According to CHGNet 0.3.0 (machine-learned potential), CrB-type tantalum monoboride (-0.5% biaxial strain in the (001) plane) has a volume per atom of 11.4 A^3/atom. As measured, unstrained TaB (Cmcm) has a volume of 11.21 Å³/atom (diffraction).

At the PET-OMat-S (machine-learned potential) level, HfNbCoSi2 [C2/m] shows a lowest optical-branch frequency at the BZ center (negative for an imaginary mode) of 102.0 cm^-1.

According to optB88-vdW, delta-tantalum nitride has a bulk elastic modulus of 330 GPa. In experiments on TaN (phase not stated), the bulk modulus is 288 GPa.

According to r²SCAN, CoPd5 [R32] (-3% biaxial strain in the (0001) plane, other dimensions held) has a theoretical band gap of 0.00 eV.

At the MACE-MPA-0 (machine-learned potential) level, Mo4C3 [R-3m] shows a volume per atom of 11.3 A^3/atom.

At the GW (G0W0 from r2SCAN) level, CsRb3Cd4O2Se4 [P1] shows a theoretical band gap of 2.54 eV.

At the GGA-PBEsol level, Ga4AlP2As3 [Imm2] (remark: without LO-TO splitting) shows a highest phonon wavenumber at q = 0 (without LO–TO splitting) of 418 cm^-1.

At the GGA-PBEsol level, LaSrO2Br [I4mm] shows a me* of 0.44 m0.

According to PET-MAD-S 1.6 (machine-learned potential), PbCd2SnS4 [Pmmm] has a volume per atom of 23.0 A^3/atom.

At the evGW0@r2SCAN level, strontium stannate [Imma] shows a theoretical band gap of 4.01 eV. As measured, SrSnO3 (Pnma) has a band gap of 4.16 eV.

According to MACE-MPA-0 (machine-learned potential), Pd4PtSe [C2/m] has a heat of formation of -0.07 eV/atom.

According to GGA-PBEsol, NbNi7 [Fm-3m] has a longitudinal wave velocity of the polycrystalline aggregate of 6.128 km s⁻¹, a transverse acoustic velocity vT in polycrystalline form of 3.164 km s⁻¹ and a θD from the mean sound velocity of 471.8 K.